Computed values

We ran HSE06 on Pb3LaSe4 (Cmmm, orthorhombic) and found that its theoretical band gap is 0.0 eV.
We ran LDA on Ta3ZrW2C3 (P3m1, trigonal) and found that its theoretical band gap is 0.0 eV.
When Co3Pd5 (P4/mmm, tetragonal) (biaxial ε∥ = -3%, (001) plane) is calculated with TM, the theoretical band gap is 0.0 eV.
We ran HSEsol on iron antimonate (FeSbO4) (I41md, tetragonal) (AFM stacking of FM (001) layers) and found that its theoretical band gap is 2.6 eV.
When TiPt3 (Pmmn, orthorhombic) is calculated with HSEsol, the theoretical band gap is 0.0 eV.
We ran HSE06 on YScGa2O6 (P-3) and found that its theoretical band gap is 4.6 eV.
When Ca2MgAg4Cd3 (P-4m2, tetragonal) is calculated with PBEsol, the theoretical band gap is 0.0 eV.
When AlSiO3 (P-31m, trigonal) (+2% [1-100] uniaxial strain) is calculated with SCAN, the theoretical band gap is 5.8 eV.
When Ti4Ta4TeSe3 (I4mm, tetragonal) (at the lattice parameters of Hf4Ta4TeSe3) is calculated with HSE06+D3(BJ), the theoretical band gap is 0.0 eV.
When Ag2PtI3Br (Amm2) (on the lattice of K2PtI3Br) is calculated with PBE0, the theoretical band gap is 2.0 eV.
When SnSi4Ge4C (Cm, monoclinic) (biaxial ε∥ = +0.75%, (100) plane) is calculated with r2SCAN, the theoretical band gap is 0.0 eV.
When Ni12AlSb3 (P4/mmm, tetragonal) is calculated with HSEsol, the theoretical band gap is 0.0 eV.
When C8H8I4 (P21/c, monoclinic) (+3% strain along the [010] axis, no transverse cell relaxation) is calculated with DSH, the theoretical band gap is 4.6 eV.
When Nb8Sn3AuC4 (Imm2, orthorhombic) (at 6 GPa) is calculated with r2SCAN, the theoretical band gap is 0.0 eV.
When Ba2LuWO6 (P4/mmm, tetragonal) (P4/mmm chemical order, 33% hetero-pairs) is calculated with MS0, the theoretical band gap is 0.0 eV.
We ran GW (G₀W₀@r2SCAN) on Cd2SeTe (P3m1, trigonal) and found that its theoretical band gap is 1.1 eV.
When Ni2Cu3 (Immm, orthorhombic) (biaxial ε∥ = +1%, (100) plane) is calculated with HISS, the theoretical band gap is 0.0 eV.
When chalcopyrite LiGaTe2 (I-42d) is calculated with PBEsol, the theoretical band gap is 1.7 eV. Experimentally, it has a band gap of 2.41 eV.
We ran HSE06@PBE on CaZn2O3 (P3m1) (at 12 GPa) and found that its theoretical band gap is 3.1 eV.
When Mg2Zn5O7 (Imm2, orthorhombic) (Imm2 chemical order, 43% hetero-pairs) is calculated with mBJ, the theoretical band gap is 3.0 eV.
We ran HSE06 on SnGeSeTe (R3m) (+3% uniaxial strain along [0001]) and found that its theoretical band gap is 0.3 eV.
We ran HSE06 on Mg2Cd2SSe3 (P3m1, trigonal) and found that its theoretical band gap is 2.3 eV.
When Li2Sn3SiTe6 (C2/m, monoclinic) is calculated with TASK, the theoretical band gap is 0.0 eV.
We ran HSE06 on Cs6GaBAs4 (C2, monoclinic) and found that its theoretical band gap is 1.9 eV.